Calculated properties

cubic TiS2 (Fd-3m); r²SCAN+D4; average volume per atom: 19 Å^3/atom; vs lab value: TiS2 (C2/m): volume 39.12 Å³/atom (diffraction)
F10GeHg3Ti (#4); r²SCAN; calculated bandgap energy: 2.6 eV